Simulation summary

## Au2Ag2SnSb (R3m)
DFT (PBEsol) results
volume: 22.1 Å³/atom

## Ca2MgO3 (P-3m1)
BEEF-vdW results
volume: 12.7 Å³/atom

## Rb2AgRhH6 (P-3m1)
HSE06 hybrid DFT results
volume: 16.8 Å³/atom

## Cu3Au-type NbIr3
rVV10 results
volume: 15.4 Å³/atom
experiment: volume = 14.72 Å³/atom (diffraction)

## MoIrGe (Imma)
r²SCAN+SOC results
volume: 14.9 Å³/atom

## Au3Zn (P-6m2)
optB86b-vdW results
volume: 16.8 Å³/atom
experiment: Au3Zn (Cmce): volume = 16.26 Å³/atom (diffraction)

## NbTa2W3 (Amm2)
r2SCAN meta-GGA results
volume: 16.8 Å³/atom

## MgHgSi2P4 (I-4)
PET-OMAD-S (machine-learned potential) results
volume: 20.8 Å³/atom